Simulation summary

Crystal & Symmetry & Theory & Volume [Å³/atom] & lab value \\
\hline
CaTiB2O6 & R-3 & r²SCAN & 10 & - \\
TiZrCa2Ge2O10 & P-1 & HSE06 & 13 & - \\
Ir9Y2B6 & P6/mmm & r²SCAN & 14 & - \\
AlSiP & R3m & r²SCAN & 20 & - \\
Bi2MoO6 & Cmce & r²SCAN & 13 & Bi2MoO6 (Pca21): volume 13.64 Å³/atom (diffraction) \\
La4SrSi3O13 & P6_3 & r²SCAN & 14 & - \\
W6Ni7 & R-3m & r²SCAN & 13 & - \\
Co8LiO16 & P-1 & r²SCAN+U+rVV10 & 10 & - \\